How well do first-principles methods describe C10H8CdClN3S (P-1)?

Volume
- calculated, r2SCAN+rVV10: 11.51 Å³/atom
- measured: 12.03 Å³/atom (293 K, diffraction)